First-principles data

Crystal	Symmetry	System	Method	Remark	Result	experiment
Zn₃Hg₃STe₅	P3m1	-	LDA	doubtful: it includes the strain energy of another functional's geometry	formation energy -0.25 eV per atom	-
AlNbHfC	P3̄m1	germanium dopant on an aluminum site (Ge_Al), 1 out of 8	PBE	-	density of states within about 0.4 eV of the Fermi level 0.342 states/eV per atom	-
HfGeO₄ (001) surface	I4₁/a	thickness t = 8.0 Å	HSE06@PBE	-	ionization energy 8.82 eV	-
CuGaTe2	R-3m	-	PBE	-	lattice constant a 4.036 Å; lattice constant c 19.69 Å	-
GaAlN₂	P3m1	neutral gallium vacancy defect (Vac_Ga), 36 atoms per supercell	PBE	doubtful: the moment doesn't fit the electron count, so bands are partly filled on this k-mesh	net spin moment of the cell 2.162 μB; largest spin moment on one atom 0.416 μB	-
HgCdPCl	R3m	2D sheet, 1-layer-thick film	PBEsol+D3(BJ)	doubtful: the k-mesh, or the interpolation on it, may be too coarse	work function 4.17 eV	-
Hf2TiS6	C2/m	sheet, 1 layer	rSCAN	-	ionization energy 6.56 eV	-
Te	-	(001)-cut slab, thickness t ≈ 10 Å	PBE	-	lattice constant a 4.527 Å; lattice constant b 4.527 Å; mean distance to the nearest neighbour 3.052 Å; height between the outermost atoms 6.103 Å	-
NbS₂ (001) surface	P4₂/mnm	thickness t = 8.2 Å	LDA	-	density of states within about 0.2 eV of the Fermi level 0.545 states/eV per atom	-
KI	Fm-3m	-	LDA	-	volume 39.9 Å³ per atom	volume 44.09 Å³/atom (diffraction)
Ba2SrTi3O9	P3m1	-	MACE-MPA-0 (machine-learned potential)	-	formation energy -3.25 eV per atom	-
2H-WTe₂	P6₃/mmc	2D sheet, 2 layers thick	LDA	-	ionization energy 4.96 eV	-
bcc In (111) surface	-	thickness t = 5.5 Å	PBE	-	surface energy 0.32 J/m²	In (I4/mmm): mean surface energy 0.63 J/m² (generally measured just below melting point)
CsSbO₂ (001) surface	C2/c	thickness t = 4.7 Å	PBEsol	-	electron affinity 1.94 eV	-
WTaGe₂Si₂ (100) surface	C2/m	thickness t = 4.1 Å	PBEsol	doubtful: it includes the strain energy of another functional's geometry	surface energy 1.86 J/m²	-
HfSiC₂	R3m	gallium dopant on a silicon site (Ga_Si), ε_biaxial = +2.25%, strain plane (0001) in the ordered-cell basis, doping level 1/7	PBE	doubtful	net spin moment of the cell 0.243 μB; largest spin moment on one atom 0.010 μB	-
ZnTe (101̄0) surface	P6₃mc	thickness t = 7.4 Å	PBEsol	-	surface energy 0.37 J/m²	ZnTe (F-43m): surface energy 0.56 J/m² ((110) face, fracture energy, fracture experiments)
Sn₃GeO₈	Immm	-	vdW-DF-cx	doubtful: it includes the strain energy of another functional's geometry	energy of mixing from SnO2 and GeO2 in the P42/mnm structure 27.27 meV/atom	-
Ge₂Ti₂Te₅	P3̄m1	-	LDA	-	density of states within about 0.4 eV of the Fermi level 0.667 states/eV per atom	-
antifluorite K₂S (111) surface	-	thickness t = 17.2 Å	r²SCAN	-	mean distance to the nearest neighbour 3.204 Å; distance between the film's outermost nuclei 14.96 Å; shortest distance between two atoms 3.199 Å	-
InScGa₂O₆	R3	-	r²SCAN	-	shear modulus (Hill average) 84.88 GPa; Young's modulus (Hill average) 223.8 GPa; highest zone-centre vibration of the computed cell 671.8 cm⁻¹; Poisson's ratio (Hill average) 0.319; longitudinal speed of sound in a polycrystal 7.271 km/s; transverse speed of sound in a polycrystal 3.752 km/s	-
TlCuSe₂	I4̄2d	-	revPBE	-	theoretical band gap 0.00 eV	-
rock-salt NbC	Fm3̄m	-	PW91	-	density of states within about 0.2 eV of the Fermi level 0.373 states/eV per atom; mean Fermi velocity 7.957 10⁵ m/s	-
NbScSi₄	I4/mmm	molybdenum dopant on a niobium site (Mo_Nb), 1 out of 4	PBEsol	-	lattice constant a 5.076 Å; lattice constant c 7.895 Å; mean distance from the doped site to its 8 nearest neighbours 2.631 Å; change in volume per atom -0.861 %	-
Al₃GaN₄	P3m1	-	HSE06@PBE	-	theoretical smallest direct gap 4.711 eV	Al0.75Ga0.25N (alloy, wurtzite, P63mc): band gap 5.25 eV (film, 300 K, deep-UV photoluminescence)
BaSb₂ (010) surface	C2/m	thickness t = 7.7 Å	PBEsol	-	work function 3.34 eV	-
Si₅GeC₆	P31m	-	PBEsol	-	static dielectric constant 10.7	-
Hf₂GeSiO₈	I4̄	-	HSE06@PBE	-	theoretical widest gap near the Fermi level 6.529 eV; theoretical gap between filled and empty levels 6.529 eV	-
In₃Sc₄YN₈	Pm	-	PBEsol	-	mean distance from In to its 6 nearest neighbours 2.325 Å	-
CuY₂KS₄	Cmcm	-	PET-OMAD-S (machine-learned potential)	-	volume 22.0 Å³ per atom	volume 22.50 Å³/atom (diffraction)
MoP	-	(10-10) film, about 14 Å thick, with As for the outermost P	r²SCAN	-	density of states within about 0.2 eV of the Fermi level 0.461 states/eV per atom	-
ZnMgO₂ (110) surface	P4/mmm	thickness t = 6.4 Å	PBE	-	mean distance to the nearest neighbour 2.130 Å; distance between the film's outermost nuclei 4.394 Å; shortest distance between two atoms 2.102 Å	-